Simulation summary

| crystal | symmetry | case | functional | volume [Å³ per atom] | measured |
|---|---|---|---|---|---|
| orthorhombic InSc2F9 | Cmmm | - | GGA-PBE | 17.4 | - |
| rhombohedral NaInF4 | R-3m | - | GGA-PBEsol | 12.8 | - |
| tetragonal AgScP2O7 | I-4m2 | at a pressure of 2.5 GPa | r²SCAN+D3(BJ)-ATM | 10.3 | - |
| monoclinic RuNiGe2 | P21 | at a pressure of 4 GPa | GGA-PBE | 13.5 | - |
| Ca2WMoO8 | C2 | - | GGA-PBE | 14.3 | - |
| CuAu-ordered GaAlN2 | P-4m2 | -2% strain applied along the [001] axis | PET-OMat-S (machine-learned potential) | 11.1 | - |
| MnFePtNi | Pmmm | +3% uniaxial strain along [100] | GGA-PBE | 13.2 | - |
| Cu2SbNi3O8 | P63mc | - | PBE+U | 10.8 | - |
| tetragonal Sr2NbTiO6 | P4/mmm | - | LDA | 12.1 | - |
| rhombohedral LaNd3Zr4O14 | R-3m | - | CHGNet 0.3.0 (machine-learned potential) | 14.4 | - |
| orthorhombic Sn2SiGeS8 | Imm2 | - | MACE-MPA-0 (machine-learned potential) | 22.0 | - |
| trigonal SnGe2Si5 | P3m1 | (0001)-plane biaxial strain: +0.8% | PET-OMat-S (machine-learned potential) | 23.2 | - |
| tetragonal ScAlN2 | P4/mmm | at a pressure of 6 GPa | GGA-PBEsol | 9.7 | - |
| tetragonal LaLuAl2O6 | I-42m | - | GGA-PBE | 10.6 | - |
| rhombohedral In3GaP4 | R3m | -1.5% strain applied along the [0001] axis | GGA-PBEsol | 23.9 | - |
| monoclinic WMn3Co4P4 | Pm | (100)-plane biaxial strain: +0.75% | GGA-PBE | 11.7 | - |
| hexagonal Ga2TeSe | P-6m2 | -1.6% strain applied along the [11-20] axis | SevenNet-0+D3(BJ) (machine-learned potential) | 27.0 | - |
| BaCu2S2 | I4/mmm | -1% uniaxial strain along [100] | GGA-PBEsol | 18.2 | unstrained BaCu2S2 (Pnma): volume 19.51 Å³/atom (diffraction) |
| monoclinic LaTaO4 | P2/c | -0.5% strain applied along the [001] axis | PET-OMat-S (machine-learned potential) | 14.0 | unstrained LaTaO4 (Cmc21): volume 13.70 Å³/atom (diffraction) |
| C15 YAl2 | - | at a pressure of 2 GPa | GGA-PBEsol | 19.4 | - |
| trigonal Nb5TiN6 | P-3m1 | - | SevenNet-l3i5 (machine-learned potential) | 10.8 | - |
| trigonal InGa2As2Sb | P3m1 | - | PET-OMat-S (machine-learned potential) | 27.9 | - |
| monoclinic YSc4InN6 | Cm | - | PET-OMAD-S (machine-learned potential) | 11.9 | - |
| rhombohedral Hf3NbN4 | R-3m | (0001)-plane biaxial strain: -2% | GGA-PBE | 11.2 | - |